Calculated properties

DFT-r2SCAN predicts that Ba3Au8 (space group Immm) has an atomic volume of 27 Å3/atom. the study of doping limits (r2SCAN, against HSE06's band edges) predicts that RaZrO3 (space group Pm-3m) has an upper limit of the Fermi level under n-type doping, measured down from the CBM of -0.71 eV and an E_pin(p-type) − E_VBM of 0.92 eV. r2SCAN, against HSE06's band edges gives nitrogen at an interstitial site (N(i)) in tetragonal SnHgCuAgTe4 (space group I-4, no. 82) a donor transition level below the conduction band minimum of 0.15 eV and an energy separation between the deepest defect level and the nearest band edge of 0.11 eV. DFT-r2SCAN predicts that the (0001) surface of Mg2Zn7 (space group R-3m) (remark: perhaps lowered by a distortion) has a surface energy of 0.9 J/m². DFT-r2SCAN predicts that a (11-21)-oriented zeta′-GaAg2 surface (remark: on the AgGa side of (11−21), O next to Ag, H to Ag and Ga) has an E_ads(dissociated H2O, adjacent fragments, r2SCAN) of 0.57 eV. DFT-r2SCAN predicts that helium at an interstitial site (He(i)) in triclinic ordered TiGe0.125Si0.875 (space group P-1, no. 2) has a binding energy for single-He insertion of -3.78 eV, a V(host + one He atom) − V(host) of 7.3 Å^3 and a change in total cell magnetisation on addition of one helium atom of 0.00 μ_B. r2SCAN+rVV10 gives orthorhombic Bi3O2S3 (space group Cmce, no. 64) an atomic volume of 20 Å3/atom. In experiments on Bi3O2S3 (I4/mmm), the volume is 20.31 Å³/atom (diffraction). r2SCAN+rVV10 gives Mg5Ta3N8 (space group R-3m) an atomic volume of 10 Å3/atom. r2SCAN+rVV10 gives the (001) surface of Ba3CuAu2 (space group Pnma) a surface energy of 0.6 J/m². optB86b-vdW gives orthorhombic HoO4N (space group Aem2, no. 39) an atomic volume of 12 Å3/atom. r2SCAN+rVV10 gives monoclinic CsSb2O8P (space group C2/m, no. 12) a rigidity modulus of 49 GPa and a Young's modulus E of 123 GPa. DFT-HSE06 gives HfS2 (space group R-3m) a calculated band gap of 1.9 eV. Measurements on HfS2 (P-3m1) find a band gap of 1.96 eV. r2SCAN+rVV10 predicts that monoclinic AlSrSiN3 (space group P21, no. 4) has a formation energy of -1.5 eV per atom. r2SCAN+rVV10 gives monoclinic La5AsS4 (space group C2/m, no. 12) an atomic volume of 26 Å3/atom. r2SCAN+rVV10 predicts that B2 RuSc (space group Pm-3m, no. 221) has a density of 7.52 g cm⁻³, an E_coh of 6.00 eV per atom and a N(E_F) of 0.758 per eV per atom. Experiment gives it a density of 7.4 g/cm³ (B2). DFT-r2SCAN predicts that HgZn4TeSe4 (space group Imm2) has an atomic volume of 25 Å3/atom. DFT-r2SCAN predicts that monoclinic Co2La2Ge2C (space group C2/m, no. 12) has a net magnetic moment μ of 0.0 μB per atom. DFT-r2SCAN predicts that tetragonal Ga2La4O (space group I4/mmm, no. 139) has a formation energy of -1.2 eV per atom. DFT-r2SCAN predicts that NaPt4S8 (space group R-3m) has a bulk elastic modulus of 32 GPa. DFT-r2SCAN predicts that tetragonal InLa2O2 (space group I4/mmm, no. 139) has a calculated smallest direct gap of 0.37 eV. HSE06 with spin-orbit coupling predicts that LiNbO2 (space group P63/mmc) has a calculated band gap of 2.3 eV. DFT-HSE06 gives monoclinic zirconium molybdate (space group C2/c, no. 15) a minimum direct CB1–CB2 splitting near the CBM (HSE06, up to 5 eV) of 0.27 eV. DFT-r2SCAN predicts that monoclinic Ir5La7 (space group C2/m, no. 12) has a rigidity modulus of 21 GPa and a Young's modulus E of 58 GPa. DFT-r2SCAN gives a neutral missing scandium atom (VSc) in cubic Sc4Ge3 (space group I-43d, no. 220) (under scandium-rich conditions) an E_form of 3.4 eV.